Computed values

## orthorhombic MgCs2I3Br (space group No. 71)
DFT (r2SCAN) results
mean electronic relative permittivity: 3.115
long-wavelength refractive index (mean over directions): 1.765

## γ′-AlNi3, +1.6% biaxial strain in the (001) plane
EAM (force field) results
remark: without LO-TO splitting
highest zone-center phonon: 379 cm⁻¹

## hexagonal NaBC (space group No. 187)
DFT (PBEsol) results
lattice constant a: 2.806 Å
lattice constant c: 4.167 Å
density: 2.677 g/cm³
mean distance to the nearest neighbour: 1.960 Å

## In2BiSbSe4 (space group P2/m), +0.8% biaxial strain in the (001) plane
DFT (PBEsol) results
volume: 26.8 Å³ per atom

## rhombohedral TaBiSr2O6 (space group No. 148)
SevenNet-0 (machine-learned potential) results
bulk modulus: 128 GPa

## orthorhombic YNaSeTe (space group No. 24)
DFT (r2SCAN) results
static dielectric constant: 9.8

## tetragonal Al2AgPt2Ru (space group No. 115)
hybrid DFT (HSE06) results
remark: without LO-TO splitting
highest zone-center phonon: 327 cm⁻¹

## cubic IrMn3 (space group No. 221)
hybrid DFT (HSE06) results
remark: doubtful
magnetic moment: 2.77 μB per atom

## monoclinic Sr2Sb2O2S3 (space group No. 12), -2.4% biaxial strain in the (001) plane
DFT (PBEsol) results
remark: without LO-TO splitting
highest zone-center phonon: 629 cm⁻¹

## orthorhombic ordered Zn0.25Cd0.75Se0.25Te0.75 (space group No. 25)
DFT (r2SCAN) results
remark: without LO-TO splitting
highest zone-center phonon: 184 cm⁻¹

## rhombohedral Pd3Mo (space group No. 166), +2.25% shear strain between [1-100] and [11-20]
DFT (r2SCAN) results
remark: without LO-TO splitting
highest zone-center phonon: 233 cm⁻¹

## Co3CuAl2 (space group P4mm), +1.5% biaxial strain in the (001) plane
PBEsol+SOC results
magnetic moment: 0.41 μB per atom

## monoclinic GaAl5Te6 (space group No. 8)
r2SCAN+D3(BJ) results
mean distance from Ga to its 4 nearest neighbours: 2.631 Å
mean distance from Al to its 4 nearest neighbours: 2.636 Å

## trigonal GeSi2C3 (space group No. 156)
DFT (r2SCAN) results
lowest optical phonon at the zone centre (negative if imaginary): 118.5 cm⁻¹
mean electronic relative permittivity: 6.899
long-wavelength refractive index (mean over directions): 2.627
birefringence (extraordinary less ordinary index): 0.048

## tetragonal IrRh2Co (space group No. 119)
SCAN results
density of states within about 0.2 eV of the Fermi level: 0.832 states/eV per atom
mean Fermi velocity: 4.219 10⁵ m/s
spin polarisation near the Fermi level: -11.95 %
largest spin moment on one atom: 2.064 μB

## orthorhombic Al2GaN3 (space group No. 21)
DFT (r2SCAN) results
calculated band gap: 3.83 eV
experimental value: Al2GaN3 (alloy, P63mc): band gap 4.87 eV (film, optical transmittance and reflectance)